Compound & Symmetry & System & Functional & Remark & Result & experiment \\
\hline
orthorhombic ordered TiGe$_{0.5}$Si$_{0.5}$ & Pmma & - & HSE06 hybrid DFT & - & DOS within ~0.2 eV of E$_F$ 0.242 states/eV per atom & - \\
Sb4O7 & P-1 & - & DFT (PBEsol) & - & transverse wave speed c$_T$ in a polycrystalline solid 2.486 km s⁻¹; Debye temperature Θ$_D$ from the average sound velocity 334.6 K & - \\
monoclinic Mg$_4$BiAsN$_6$ & Cm & at the lattice parameters of Mg$_4$BiSbN$_6$ & r2SCAN meta-GGA & - & nearest-neighbor distance averaged over all atoms 1.980 Å; average As-site bond length (4 nearest neighbors) 1.839 Å & - \\
trigonal In$_2$B$_4$As$_3$Bi$_3$ & P3m1 & - & PET-OMAD-S (machine-learned potential) & - & isotropic shear modulus μ (Hill approximation) 32.14 GPa; Young's modulus (Voigt–Reuss–Hill average) 83.20 GPa; C11 109.8 GPa; C12 41.30 GPa; C13 39.45 GPa; C33 151.7 GPa & - \\
tetragonal Y$_2$BiO$_2$ & I4/mmm & uniaxial strain ε = +3% along [100] & DFT (PBEsol) & without LO-TO splitting & top zone-centre optical mode 531 cm^-1 & - \\
trigonal Mg$_2$SCl$_2$ & P$\bar{3}$m1 & - & PET-OMAD-S+D3(BJ) (machine-learned potential) & - & B$_0$ 38 GPa & - \\
Zr2Co2FeNi & C2/m & on the lattice of Zr2Co2NiPd & MGGAC & - & magnetic moment 0.6 Bohr magnetons per atom & - \\
LiNbO3-type ZnTiO3 & R3c & -1.5% biaxial strain in the (0001) plane & DD-r2SCANH & - & calculated E$_{gap}$ 5.0 eV & unstrained ZnTiO3 (R-3): band gap 3.1 eV \\
orthorhombic ordered YSc$_{0.5}$In$_{0.5}$N$_2$ & Pmmm & - & DFT (PBEsol) & - & atomic volume 13 Å³ per atom & - \\
In3Ga3Sb5As & P3m1 & - & r2SCAN meta-GGA & - & formation enthalpy -0.2 eV atom⁻¹ & - \\
monoclinic ordered Mg$_{0.4}$Cd$_{0.4}$Hg$_{0.2}$Se$_{0.2}$Te$_{0.8}$ & Cm & - & HSE06 hybrid DFT & - & lowest Γ-point phonon frequency excluding acoustic modes (imaginary reported as negative) 23.72 cm^-1 & - \\
tetragonal Sc$_3$CoAu$_2$ & P4/mmm & - & DFT (PBEsol) & - & lowest Γ-point phonon frequency excluding acoustic modes (imaginary reported as negative) 54.74 cm^-1 & - \\
cubic NbVMn$_2$ & Fm$\bar{3}$m & - & DFT-LDA & - & B$_0$ 264 GPa & - \\
Rh2Sb & P63/mmc & - & DFT (PBEsol) & - & phonon-limited basal-plane resistivity at 300 K 29.71 micro-ohm cm; phonon-limited electrical resistivity ρ$_c$ at 300 K 44.20 micro-ohm cm; electron-phonon mass enhancement parameter λ 0.516; average distance an electron travels between collisions at 300 K 3.525 nm & - \\
K2VMnF6 & Fm-3m & - & HSE06 hybrid DFT & - & formation enthalpy -3.0 eV atom⁻¹ & - \\
AsBr₃Ca₃ & #221 & - & r2SCAN meta-GGA & - & a-axis length 5.928 Å; volumetric mass density 3.466 g/cm^3; nearest-neighbor distance averaged over all atoms 2.964 Å & a = 5.91 Å \\
Al2Ti4O11 & P-1 & - & HSE06+D3(BJ) & - & m$_e$* 2.23 m_e & - \\
orthorhombic ordered Ga$_{0.75}$Al$_{0.25}$As$_{0.5}$Sb$_{0.5}$ & Pmm2 & at the lattice parameters of Ga$_3$AlP$_2$Sb$_2$ & r2SCAN meta-GGA & without LO-TO splitting & top zone-centre optical mode 377 cm^-1 & - \\
trigonal Cs$_2$LiScCl$_6$ & P$\bar{3}$m1 & - & DFT (PBEsol) & - & Debye temperature Θ$_D$ from the average sound velocity 159.5 K & - \\
trigonal ordered AlP$_{0.5}$Sb$_{0.5}$ & P3m1 & 2 GPa & GAM & - & atomic volume 24 Å³ per atom & - \\
tetragonal SrAl$_2$SnSi & I4mm & - & DFT (PBEsol) & doubtful & DOS within ~0.2 eV of E$_F$ 0.324 states/eV per atom & - \\
rhombohedral CuSiAsS & R3m & - & TASK & - & hole effective mass (harmonic mean over directions) 0.472 m_e & - \\
TaNb4N5 & P-6m2 & - & LDA (VWN) & - & calculated E$_{gap}$ 0.0 eV & - \\
TiGeO4 & Cmmm & at 15 GPa & DFT (PBEsol) & - & lowest Γ-point phonon frequency excluding acoustic modes (imaginary reported as negative) 89.57 cm^-1 & - \\
Ca4Au4AsP3 & Imm2 & - & r2SCAN+SOC & - & calculated E$_{gap}$ 0.0 eV & - \\
rhombohedral ordered Mg$_{0.5}$Cd$_{0.5}$Se$_{0.5}$Te$_{0.5}$ & R3m & - & PBEsol+D3(BJ) & - & hole effective mass (harmonic mean over directions) 0.253 m_e & - \\
ZrTiBSe & P-6m2 & - & r2SCAN meta-GGA & - & volumetric mass density 5.953 g/cm^3; nearest-neighbor distance averaged over all atoms 2.431 Å; a-axis length 3.472 Å; lattice constant c 12.23 Å; average B-site bond length (6 nearest neighbors) 2.350 Å & - \\
rhombohedral ScGaCO & R$\bar{3}$m & - & DFT (PBEsol) & - & Debye temperature Θ$_D$ from the average sound velocity 677.6 K & - \\
C15 ZrCo$_2$ & Fd$\bar{3}$m & +1.6% [001] uniaxial strain, lateral dimensions fixed & DFT (PBEsol) & - & calculated E$_{gap}$ 0.0 eV & - \\
cubic MgTiRuIr & F$\bar{4}$3m & +1% (111) biaxial strain & HSE06 hybrid DFT & - & calculated E$_{gap}$ 0.0 eV & - \\
Cd3ZnSe3Te & Cm & - & DFT (PBEsol) & without LO-TO splitting & top zone-centre optical mode 197 cm^-1 & - \\
monoclinic MoO$_2$Br$_2$ & Cc & - & B1WC & - & calculated E$_{gap}$ 2.2 eV & - \\